Compound & Space group & System & measured & Functional & Remark & Result \\
\hline
TaSiC$_2$ & P3m1 & - & - & PET-OMat-S (machine-learned potential) & - & Voigt–Reuss–Hill shear modulus 76.95 GPa; Hill-averaged Young's modulus 203.6 GPa; elastic constant C$_{11}$ 335.4 GPa; elastic constant C$_{12}$ 100.0 GPa; elastic constant C$_{13}$ 117.8 GPa; elastic constant C$_{33}$ 393.5 GPa \\
Sn$_2$ZnO$_3$ & C2/m & - & - & PBEsol+D3(BJ) & doubtful & average electron effective mass 0.58 m_e \\
NbWS4 & P-6m2 & -1% uniaxial strain along [11-20] & - & PBE+D3(BJ) & - & electronic density of states near the Fermi level (within about 0.2 eV) 0.418 states/eV per atom; energy relative to the unstrained structure 1.160 meV per atom; uniaxial stress (tension positive) -2.008 GPa \\
cotunnite-type CaF$_2$ & - & - & CaF2 (Fm-3m): volume = 13.58 Å³/atom (diffraction) & DFT-r2SCAN & - & atomic volume 12.3 Å³ per atom \\
double perovskite Ba$_2$ZnWO$_6$ & - & +1.2% uniaxial strain along [110] & - & WC & doubtful & average electron effective mass 1.40 m_e \\
BiCrO$_3$ & R32 & -3% uniaxial strain along [0001], other dimensions held & unstrained BiCrO3 (C2/c): saturation moment per atom = 0.01 μB (in a saturating field, approximate weak net moment of antiferromagnet, below 120 K) & PBE0 & - & magnetization M 0.60 Bohr magnetons per atom \\
Tl$_2$SnPbI$_6$ & P4/mmm & - & - & DFT (LDA) & - & hole effective mass (harmonic mean over directions) 0.047 m_e \\
Y$_2$HfGeO$_7$ & Cm & at 5 GPa & - & r2SCAN+rVV10 & - & calculated band-gap energy 2.91 eV \\